KLi(N3)2 in I4/mcm by DFT-PBEsol => computed minimum vertical gap between the valence and conduction bands 4.09 eV
rhombohedral Br1 Cs5 I4 in R-3m by r²SCAN+rVV10 => computed minimum vertical gap between the valence and conduction bands 4.70 eV
MgCdSe2 in Pmc21 by r²SCANh => computed minimum vertical gap between the valence and conduction bands 2.68 eV, volumetric mass density 4.46 g/cm^3, ΔE vs. competing phases 2 meV per atom
cubic Li1 Mo1 Se2 in F-43m by DFT-HSE06 => computed minimum vertical gap between the valence and conduction bands 1.71 eV
orthorhombic SrNb2O6 (strontium metaniobate) in Pmm2 by DFT-HSE06 => computed minimum vertical gap between the valence and conduction bands 3.90 eV, volumetric mass density 4.99 g/cm^3; vs expt.: SrNb2O6 (P21/c): band gap = 4.18 eV (powder, UV-vis diffuse reflectance absorption edge); SrNb2O6 (monoclinic, P21/c): density = 5.11 g/cm³ (298 K)
kyawthuite (BiSbO4) in C2/c by DFT-HSE06 => computed minimum vertical gap between the valence and conduction bands 4.56 eV
triclinic Nb2 O11 Tb4 in P1 by DFT-PBE (remark: 4f levels left out) => computed minimum vertical gap between the valence and conduction bands 2.81 eV
cubic Co1 H6 Mg1 Y1 in F-43m by DFT-r2SCAN => computed minimum vertical gap between the valence and conduction bands 0.35 eV
CsRbZrI6 in F-43m by DFT-HSE06 => computed minimum vertical gap between the valence and conduction bands 2.59 eV
Rb3CoO3Br in P-1 by r²SCAN+U => computed minimum vertical gap between the valence and conduction bands 1.83 eV
tetragonal Br4 Cs1 In1 in I41/a by DFT-HSE06 => computed minimum vertical gap between the valence and conduction bands 4.22 eV
monoclinic Ag1 Cu4 Lu1 S4 in P2/m by DFT-HSE06 => computed minimum vertical gap between the valence and conduction bands 1.72 eV, volumetric mass density 6.55 g/cm^3
trigonal elemental selenium in P3221 by DFT-PBE => computed minimum vertical gap between the valence and conduction bands 1.22 eV; vs expt.: smallest direct gap = 1.95 eV (at an unstated temperature)
tetragonal Be1 O2 Sr1 in I-42d by DFT-PBE => computed minimum vertical gap between the valence and conduction bands 4.76 eV
orthorhombic KMnCl3 (potassium manganese trichloride) in Pnma by r²SCAN+U => computed minimum vertical gap between the valence and conduction bands 4.82 eV
cubic perovskite CsCaF3 in Pm-3m by DFT-HSE06 => computed minimum vertical gap between the valence and conduction bands 9.25 eV